Simulation summary

| compound | symmetry | system | functional | remark | result | experiment |
|---|---|---|---|---|---|---|
| ferroelectric LiNbO3 | R3c | (11-20) surface, 10.3 Å film | HSE06@PBE | - | E_vac − E_CBM 3.01 eV | LiNbO3 (R3c): electron affinity = 1.5 eV |
| rhombohedral Ca3SiO5 | R3m | As substituting for O (site 1 of 9), 1 in 15 | GGA-PBEsol | - | ΔE_sub 7.43 eV | - |
| tungsten ditelluride (WTe2) | - | two-dimensional crystal | GGA-PBE | - | E_vac − E_VBM 4.69 eV | - |
| ordered NbAs0.75P0.25 | Cm, no. 8 | point defect C_P, 1 out of 6 | r²SCAN | - | ΔE_sub 2.72 eV | - |
| ordered PtGe0.5Si0.5 | P21/m, no. 11 | (010) face, thickness t = 5.5 Å | LDA | - | computed E_g 0.00 eV | - |
| ordered PbS0.8Te0.1Se0.1 | P-1, no. 2 | - | GGA-PBE | - | average volume per atom 28.2 Å^3/atom | - |
| Mg2Zn3CdO6 | Cm | - | SevenNet-0 (machine-learned potential) | - | isotropic shear modulus μ (Hill approximation) 36.86 GPa; VRH Young's modulus 100.2 GPa; highest zone-center phonon frequency of the computed cell 559.5 1/cm; mixing energy relative to MgZn2O3 and MgCd2O3 in the Cm structure 11.86 meV per atom; Poisson's ratio (Hill) 0.358; longitudinal wave speed c_L in a polycrystal 5.897 km/s | - |
| Sb2Se2Te | R3m | Bi substituting for Te, 25% Bi | r²SCAN+D3(BJ) | - | a-axis length 4.106 Å; c-axis length 29.15 Å; mean dopant-site bond length (CN = 3) 2.990 Å; change in cell volume per atom -1.453 % | - |
| H4Mg3O5 | P-3m1, no. 164 | neutral point defect V_H (site 2 of 2), 48 atoms/cell | PBE+D3(BJ) | doubtful: the moment doesn't fit the electron count, so bands are partly filled on this k-mesh | total spin moment per cell 0.753 μ_B; maximum local spin moment 0.391 μ_B | - |
| ordered MoSe0.5Te1.5 | P3m1, no. 156 | point defect Fe_Mo (next to 6 Te), -2.25% biaxial strain in the (0001) plane, 1/8 doping | LDA | - | maximum local spin moment 1.724 μ_B | - |
| Tl3AsSe2S | Cm | (010) surface, 14.4 Å film | GGA-PBEsol | - | surface energy γ 0.26 J/m² | - |
| 4H-germanium | - | - | MACE-MPA-0 (machine-learned potential) | - | average volume per atom 23.5 Å^3/atom | Ge (Fd-3m): volume = 22.64 Å³/atom (298 K, diffraction) |
| Ga2S2Te | I41md, no. 109 | - | GGA-PBEsol | - | a-axis length 7.081 Å; c-axis length 10.16 Å | - |
| Hf2N3Ti | Immm, no. 71 | (001) face, thickness t = 4.7 Å | GGA-PBEsol | - | electron work function 3.65 eV | - |
| ordered Sn0.25Si0.25Ge0.5 | P3m1, no. 156 | - | rev-vdW-DF2 | - | electronic density of states near the Fermi level (within about 0.4 eV) 0.106 states/eV per atom | - |
| Mg3P2 | Pn-3m | (111) surface, 10.4 Å film | GGA-PBE | - | E_vac − E_VBM 4.33 eV | - |